| compound | symmetry | case | measured | functional | remark | result |
|---|---|---|---|---|---|---|
| Na2InHf2N4F | R-3m | - | - | HSE06 hybrid DFT | - | mean atomic volume 12.6 A^3/atom |
| PbTaS3 | Pnma, orthorhombic | - | - | r2SCAN meta-GGA | - | shear modulus μ 19 GPa; tensile modulus 47 GPa |
| PbS2 | P2 | (111) surface | - | r2SCAN+rVV10 | may be polar | E_surf 0.38 J/m2 |
| (SF3)(BF4) | I23 | (310) surface | - | r2SCAN+rVV10 | - | E_surf 0.04 J/m2 |
| Bi6Sn4Te5 | P-3m1, trigonal | - | - | r2SCAN, intrinsic part, bands filled at 300 K | - | σ_SH (r2SCAN) 272 ħ/e S/cm; σ_SH (r2SCAN, spin ∥ spin current) 212 ħ/e S/cm |
| CsCl-type potassium iodide | - | - | KI (Fm-3m): volume = 44.09 Å³/atom (diffraction) | r2SCAN+rVV10 | - | mean atomic volume 38.1 A^3/atom |
| La2NiTe6 | Amm2, orthorhombic | - | - | r2SCAN meta-GGA | - | E_f -1.08 eV/atom |
| OsAs2 | Pnnm, orthorhombic | temperature: 300 | - | Boltzmann equation in PET-MAD, on a structure that the potential relaxed and DFT didn't | - | directionally averaged lattice contribution to the thermal conductivity at 300 K (MLFF + BTE) 30.99 W/m·K; lattice thermal conductivity (LTC) along the highest-LTC direction, MLFF-based BTE, 300 K 33.36 W/m·K; lowest directional lattice thermal conductivity at 300 K from the Boltzmann transport equation with a machine-learning interatomic potential 27.23 W/m·K; anisotropy factor κ_lat(max)/κ_lat(min) at T = 300 K from the BTE with MLIP force constants 1.23; average isotopically pure lattice thermal conductivity at 300 K (BTE, machine-learning potential) 31.57 W/m·K; average phonon broadening relative to mode frequency at 300 K from the BTE with a machine-learning force field 0.32 % |
| NaCuO2 (sodium cuprate(III)) | Pmmn, orthorhombic | - | - | r2SCAN+U | - | E_f -1.14 eV/atom |
| CsHTe | I4/m, tetragonal | - | - | r2SCAN+rVV10 | - | incompressibility 13 GPa |
| NaSi2N3 | Cmc21 | - | - | r2SCAN+rVV10 | - | shear modulus μ 125 GPa; tensile modulus 310 GPa |
| Pt2Ga2O7 | C2/m, monoclinic | (100) facet | - | r2SCAN meta-GGA | - | E_surf 0.48 J/m2 |
| Ac3ThBi4 | C2/m, monoclinic | - | - | anisotropic Eliashberg theory in r2SCAN | - | Tc within anisotropic Migdal-Eliashberg theory at the r2SCAN level 0.0 K |
| NiPtS2 | Pmna, orthorhombic | temperature: 300 | - | r2SCAN meta-GGA | - | phonon thermal conductivity κ_ph in the direction where it is highest, from the Boltzmann equation with r2SCAN at 300 K 40.28 W/m·K; direction-averaged phonon thermal conductivity of the isotopically pure crystal at 300 K from the Boltzmann transport equation with r2SCAN 37.32 W/m·K; four-phonon (4ph) share of scattering among the phonons responsible for heat transport at 300 K from the Peierls–Boltzmann equation in r2SCAN 10.8 %; Λ_50 at 300 K (phonon BTE, r2SCAN) 145.3 nm; r2SCAN-BTE κ_l ∥ a at 300 K 32.52 W/m·K; lattice thermal conductivity along the b axis at 300 K (BTE, r2SCAN) 35.46 W/m·K |
| LiAgSn2Si3As6 | I222, orthorhombic | temperature: 300, bands: hse06, carriers: holes, doping: 19 | - | perturbation theory (r2SCAN) | - | AMSET input high-frequency relative permittivity 13.4 |
| OsIr2Al2Ge5 | I4/mmm, tetragonal | - | - | r2SCAN meta-GGA | - | width of the energy window where the principal components of Re ε differ in sign 0.00 eV; chroma C* 5; lightness index L* 68; redness (a*) 4; b* (yellowness/blueness) -2; smallest eigenvalue of the plasma frequency tensor 2.71 eV |